According to PET-MAD-S 1.6 (machine-learned potential), AuCsPRb (space group Ama2, no. 40) (remark: without LO-TO splitting) has a highest phonon wavenumber at q = 0 (without LO–TO splitting) of 285 1/cm.

At the HSE12+SOC level, a (010) slab of BiFO3S (space group P2_1/m, no. 11) (t_film = 10.6 Å) shows a calculated lowest direct band-gap energy E_dir of 3.515 eV.

At the mTASK level, LaAuS2 (space group C2/m) (remark: doubtful) shows a hole effective mass m_h* harmonically averaged over directions of 0.749 m_0.

According to HSE06, Ta_Y in HfN3Y2 (space group I4/mmm, no. 139) (1 in every 10 substituted) (remark: doubtful: it includes the strain energy of another functional's geometry) has a substitutional energy of 1.83 eV.

According to r2SCAN, Se_P in As4In7P3 (space group R3, no. 146) (1 in every 6 substituted) has a calculated width of the largest electronic gap close to E_F of 0.319 eV and a calculated electronic gap between occupied and empty levels of 0.000 eV.

At the PBEsol level, TiCoCu2 (space group P4/mmm) shows a density of states N(E) averaged over approximately E_F ± 0.4 eV of 1.043 states/eV per atom.

At the HSEsol level, the (11-20) surface of PdNiCu2 (space group R-3m) (7.8 Å film) shows a total magnetic moment per atom of 0.20 μB per atom.

According to HSE06, AlGaIn2Se4 (space group P1, no. 1) has a hole effective mass m_h* harmonically averaged over directions of 0.292 m_0.

At the PET-OMat-S (machine-learned potential) level, a (100) slab of AgIn5Sb (space group I4mm, no. 107) (t_film = 4.9 Å) (remark: doubtful: the cell's symmetry or starting geometry may have kept it from a lower structure) shows a surface energy of 0.37 J/m2.

At the PBEsol level, Ta6VMo5C2N6 (space group Cm) (close pair) (remark: doubtful: the reference from which the result counts may be unsound) shows a defect pairing energy (negative when pairing is favourable) of -0.693 eV.

According to optB88-vdW, HfTa4Nb2C7 (space group P-1) has a density of states N(E) averaged over approximately E_F ± 0.4 eV of 0.304 states/eV per atom.

According to HSE06, the (10-11) surface of ilmenite-type ZnGeO3 (space group R-3) (4.1 Å film) has an average nearest-neighbour interatomic distance of 1.876 angstrom, a slab thickness between the outermost nuclei of 2.657 angstrom and a minimum nearest-neighbour distance of 1.840 angstrom.

According to PET-OMat-S (machine-learned potential), neutral V_Ni (site 3 of 5) in FeMn3Ni12 (space group Cmmm, no. 65) (32-atom host supercell, chemical potentials taken from the elemental phases) has an E_form of 1.81 eV.

According to r²SCAN+SOC, neutral V_Zn (site 2 of 2) in AgTi12Zn3 (space group P4/mmm, no. 123) (32-atom host supercell, chemical potentials taken from the elemental phases) (remark: doubtful: it includes the strain energy of another functional's geometry) has an E_form of 3.54 eV.

According to HSE06, neutral V_N (4-fold site) in H3Li3N2 (space group Pm, no. 6) (calculated in a cell of 32 atoms) (remark: doubtful: a missing or small moment may come from starting with too little spin, or none) has a calculated width of the largest electronic gap close to E_F of 2.744 eV, a calculated electronic gap between occupied and empty levels of 0.000 eV, a net spin magnetic moment per cell of 0.000 μ_B and a largest atomic spin magnetic moment of 0.000 μ_B.

At the r2SCAN level, palmierite-type Ba3Nb2O8 (space group R-3m) shows a lattice parameter a of 6.062 angstrom and a lattice constant c of 21.36 angstrom. In experiments on it, a = 6.048, c = 21.289 Å (diffraction).

According to HSE06, Mn6Co5Ni (space group Immm) has a total magnetic moment per atom of 2.49 μB per atom.

According to HLE17, CuF6NaRb2 (space group Fm-3m, no. 225) has a largest atomic spin magnetic moment of 0.986 μ_B.

At the r2SCAN level, Ge_P (site 3 of 3) in AsGa8P7 (space group R3, no. 146) (1 in every 14 substituted) shows a calculated electronic gap between occupied and empty levels of 0.000 eV.

At the HISS level, a (010) slab of Co4NiPt3 (space group Immm, no. 71) (t_film = 3.7 Å) shows a density of states N(E) averaged over approximately E_F ± 0.2 eV of 0.277 states/eV per atom, a spin polarization around the Fermi energy of -33.99 % and a largest atomic spin magnetic moment of 2.537 μ_B.

According to HSE06, In substituting for Ti in C54 TiSi2 (space group Fddd) (1 in 12) has a substitutional energy of 4.72 eV.

According to SevenNet-l3i5 (machine-learned potential), neutral V_Zr in CaFe4Si4Zr (space group P4/mmm, no. 123) (40-atom host supercell, chemical potentials taken from the elemental phases) has an E_form of 4.34 eV.

According to LDA, SbSc4Te3 (space group I4/mmm, no. 139) has a density of states N(E) averaged over approximately E_F ± 0.4 eV of 0.659 states/eV per atom.

At the LDA level, neutral Ni_Mg (next to 10 Mg, 1 Ni and 1 Sn) in Mg14NiSn (space group P-6m2, no. 187) (32-atom host supercell, chemical potentials taken from the elemental phases) (remark: doubtful: it includes the strain energy of another functional's geometry) shows an E_form of 0.84 eV.